Simulation summary

PBEsol run on CaMg2Sb2 (P-3m1) finished: CBM effective mass = 0.29 m₀
HSE06@PBE run on CaF2 (Fm-3m) finished: calculated lowest direct bandgap = 9.701 eV; vs observed: smallest direct gap = 12.1 eV (far-UV reflectance)
LDA run on AlCu (R-3m), on the lattice of PtCu finished: average DOS within approximately ±0.2 eV of the Fermi level = 0.317 states/eV per atom, mean Fermi speed = 8.836 10⁵ m/s, orientationally averaged unscreened plasma frequency = 7.914 eV, basal-plane Drude plasma energy ħω_p = 8.194 eV, free-carrier plasma energy in the c direction = 7.324 eV, direction-averaged ρλ = 8.119 10⁻¹⁶ Ω m²
PET-MAD-S 1.6 (machine-learned potential) run on tetragonal HfH2, (001) in-plane biaxial strain of +0.8% (remark: doubtful: it relaxed to a cell whose proportions differ from the given one's by over 8%) finished: volume = 8.7 Å³ per atom; vs observed: unstrained HfH2 (I4/mmm): volume = 8.77 Å³/atom (diffraction)
RPBE run on B2AlNP2 (Imm2) finished: average DOS within approximately ±0.2 eV of the Fermi level = 0.126 states/eV per atom
PBEsol run on CaPt5 (P6/mmm) finished: crystallographic density Dx = 15.76 g cm⁻³, mean NN distance = 2.730 Å, lattice parameter a = 5.314 Å, c-axis lattice parameter = 4.375 Å, mean distance between the Pt site and its first-shell neighbors = 2.667 Å; vs observed: a = 5.322, c = 4.368 Å
PBEsol run on AgSn (P-3m1) finished: crystallographic density Dx = 8.783 g cm⁻³, mean NN distance = 2.902 Å, lattice parameter a = 3.178 Å, c-axis lattice parameter = 9.798 Å, average nearest-neighbor distance at the 12-coordinate Sn site = 3.203 Å
WC run on AuCd (P63/mmc) finished: average DOS within approximately ±0.2 eV of the Fermi level = 0.266 states/eV per atom, mean Fermi speed = 11.27 10⁵ m/s
PBE run on RuWMo2 (Fm-3m), lattice fixed to that of NbWMo2 finished: calculated energy gap = 0.00 eV
LDA run on NaAs3 (R-3m) finished: E_form = 0.42 eV atom⁻¹
PBEsol run on Hf3BPb (Pm-3m) finished: crystallographic density Dx = 13.13 g cm⁻³, mean NN distance = 2.473 Å, lattice parameter a = 4.567 Å, average nearest-neighbor distance at the 2-coordinate Hf site = 2.284 Å
PBEsol run on Sc2InN3 (I4/mmm), (001) in-plane biaxial strain of +1.5% (remark: doubtful) finished: hole effective mass mh* harmonically averaged over directions = 0.380 m₀